DFT results

Task: estimate the PET-OMAD-S (machine-learned potential) result for Sc$_5$GaP$_6$ (space group P4/mmm) (remark: without LO-TO splitting).
Answer: highest Γ-point phonon frequency 324 cm-1

Q: What does MACE-MPA-0+D3(BJ) (machine-learned potential) give for Sn2TeS6 (space group P-31m)?
A: The frequency of the lowest Γ-point optical mode (negative values denote imaginary frequencies) is 67.10 cm-1.

Task: estimate the rSCAN result for Rb4HfTe4 (space group I-42m).
Answer: calculated band-gap energy 2.40 eV

Task: estimate the r²SCAN result for CoTiRhSe4 (space group Cm).
Answer: formation energy from the elements -0.79 eV per atom

Q: What does r²SCAN+rVV10 give for MoV$_3$O$_8$ (space group P2/m)?
A: The density of electronic states g(E) within roughly 0.4 eV on either side of the Fermi level is 0.390 states/eV per atom, the spin polarization near the Fermi level is 85.21 % and the largest local magnetic moment (spin contribution) is 1.304 μ_B.

Q: What does PET-OMAD-S (machine-learned potential) give for Ta$_5$Rh (space group Cmmm) (+3% uniaxial strain along [100])?
A: The V/N is 17.0 Å3/atom.

Q: What does r²SCAN50 give for C$_{18}$H$_{14}$O$_2$Se$_2$ (space group P-1) (+3% biaxial strain in the (001) plane, other dimensions held)?
A: The calculated band-gap energy is 3.82 eV.

Q: What does r²SCAN give for MgHg$_4$Zn$_2$S$_7$ (space group Imm2)?
A: The average electron effective mass is 0.11 m0.

Q: What does DD-r²SCANH give for C$_6$H$_8$N$_2$ (space group P2$_1$/c)?
A: The calculated band-gap energy is 6.00 eV.

Q: What does HSE06+D3(BJ) give for SnH3BCl5NSi (space group P21/m) (remark: doubtful: it includes the strain energy of another functional's geometry)?
A: The formation energy from the elements is -0.75 eV per atom.

Task: estimate the r²SCAN result for UGa (space group P-6m2) (remark: doubtful).
Answer: V/N 19.5 Å3/atom
Experimentally, UGa (Cmcm) has a volume of 21.03 Å³/atom (diffraction).

Q: What does PET-MAD-S 1.6 (machine-learned potential) give for NbSbO$_5$ (space group P4/nmm)?
A: The Voigt–Reuss–Hill shear modulus is 45.00 GPa, the Hill Young's modulus E$_H$ is 117.5 GPa, the elastic stiffness constant C$_{11}$ is 188.9 GPa, the elastic stiffness constant C$_{12}$ is 92.06 GPa, the elastic stiffness constant C$_{13}$ is 60.41 GPa and the elastic stiffness constant C$_{33}$ is 131.0 GPa.

Task: estimate the HSE result for RbCrVCl$_6$ (space group P-31m) (remark: doubtful: the run may have ended in a false, metastable or unconverged electronic or spin state).
Answer: largest local magnetic moment (spin contribution) 3.157 μ_B

Q: What does GGA-PBEsol give for Cs$_4$RbKBi$_2$ (space group P-62m)?
A: The density of electronic states g(E) within roughly 0.4 eV on either side of the Fermi level is 0.769 states/eV per atom.

Q: What does B1WC give for zinc silicon phosphide (space group Aem2) (on the lattice of ZnGeP2)?
A: The calculated E$_g$^dir is 1.129 eV.
When unstrained ZnSiP2 (chalcopyrite, I-42d) is measured, the smallest direct gap is 2.96 eV (298 K, at Gamma).

Task: estimate the optB86b-vdW+SOC result for Sc$_5$HfCu$_4$ (space group P4/mmm).
Answer: density of electronic states g(E) within roughly 0.2 eV on either side of the Fermi level 0.841 states/eV per atom